First-principles data

Formula; Space group; Theory; Remark; Result; experimental value
SrAl2HfO6; P4/mmm; DFT (r2SCAN); doubtful; hole mass (harmonic mean over directions) 0.852 m_e; -
rutile TaO2; P42/mnm, #136; DFT-PBEsol; -; volume 11.7 Å³ per atom; TaO2 (I41/a): volume 11.31 Å³/atom (diffraction)